Calculations on monoclinic In5GaSbAs5 [Cm] with SevenNet-l3i5+D3(BJ) (machine-learned potential) yield a bulk modulus B0 of 52 GPa.

With rev-vdW-DF2, we obtain for a sheet of alpha-SnSe [Pnma] (3 layers) an E_vac − E_CBM of 3.79 eV. Experimentally, SnSe (orthorhombic (GeS-type, Pnma)) has an electron affinity of 4.03 eV ((100) face, photoemission plus optical absorption).

Calculations on tetragonal ordered PbS0.5Se0.5 [P4/nmm] with PBEsol yield a volume of 27.0 Å^3/atom.

Calculations on the orthorhombic TaWSi4(010) surface [Cmmm] (4.0 Å thick film) with PBE (remark: doubtful: it includes the strain energy of another functional's geometry) yield a surface energy γ of 2.28 J m-2.

With PBEsol, we obtain for the perovskite BaZrS3(100) surface [Pnma] (3.5 Å thick film) an ionization potential of 4.79 eV.

Calculations on neutral Zr_i in tetragonal ordered Hf0.25Zr0.75O2 [I-42m] (vs. pure elements, 24 atoms/cell) with revTPSS (remark: doubtful: it includes the strain energy of another functional's geometry) yield a ΔEf of 2.27 eV.

Calculations on the orthorhombic WFeCo2P2(100) surface [Pmn2_1] (7.2 Å thick film) with PBEsol yield a magnetic moment per atom of 0.28 μB/atom.

Calculations on neutral Ga_Se (site 1 of 2) in 3R-GaSe (supercell size: 52 atoms, chemical potential limit: Se-rich) with PBE+D3(BJ) yield a ΔEf of 4.23 eV.

With PBE, we obtain for ilmenite-type NiTiO3 (remark: not the ground state; doubtful: it includes the strain energy of another functional's geometry) a formation enthalpy of -2.10 eV per atom. As measured, it has a formation enthalpy of -1202 kJ/mol (298 K, Kubaschewski's thermochemical tables).

Calculations on the alpha-quartz SiO2(0001) surface (12.7 Å thick film) with PBEsol yield a surface energy γ of 2.35 J m-2. Experimentally, SiO2 (quartz, P3121) has a mean surface energy of 0.78 J/m² (powder).

With rev-vdW-DF2, we obtain for a nanosheet of monoclinic ordered GeSb2S1.5Te2.5 [Pm] (2L) an average nearest-neighbor distance of 2.786 Å, a thickness d from the bottommost to the topmost atom of 25.24 Å and an average interlayer distance d of 13.85 Å.

Calculations on Sb_Nb in hexagonal TaNb2N3 [P-6m2] (substitution level 1/8) with r2SCAN (remark: doubtful: it includes the strain energy of another functional's geometry) yield a substitution energy of 5.83 eV.

With PBEsol, we obtain for orthorhombic CsKPO3F [Pnma] a me* of 0.47 m0.

Calculations on B_C (site 3 of 3) in monoclinic Hf3W3C5 [Cm] (20% B-doped) with PBE yield a DOS near EF (about ±0.4 eV) of 0.288 states/eV per atom.

Calculations on monoclinic BiSb3SeTe5 [Cm] with TPSS yield a computed energy separation between the highest filled and lowest empty states of 0.118 eV.

With HSE06@PBE, we obtain for rhombohedral LiAgBiNbO6 [R3] a computed electronic band gap of 1.24 eV.